## B2 NiGa in Pm-3m
DFT (PBE) results
average volume per atom: 12.4 A^3/atom
experimental value: volume 12.02 Å³/atom (diffraction)

## cubic double perovskite Ba2YbTaO6
hybrid DFT (HSE06) results
average volume per atom: 14.8 A^3/atom
experimental value: volume 14.77 Å³/atom (diffraction)

## LiInS2 in Pna21
B3LYP results
average volume per atom: 23.8 A^3/atom
experimental value: volume 22.43 Å³/atom (diffraction)

## rock-salt PbTe in Fm-3m
PBE0 results
average volume per atom: 34.6 A^3/atom
experimental value: volume 33.36 Å³/atom (120 K, diffraction)